DFT results

| Crystal | Symmetry | Theory | Result | measured |
|---|---|---|---|---|
| B1 ZrN | - | rev-vdW-DF2 | stiffness matrix element C33 561 GPa; stiffness matrix element C44 118 GPa; stiffness matrix element C66 118 GPa | C44 = 138 GPa (rock salt) |
| KIn(TeO3)2 | Pnma | HSEsol | unit cell dimension a 13.193 Å; lattice parameter b 5.809 Å; unit cell dimension c 8.217 Å | a = 13.304, b = 5.834, c = 8.251 Å (298 K, diffraction, on the paper's own axes) |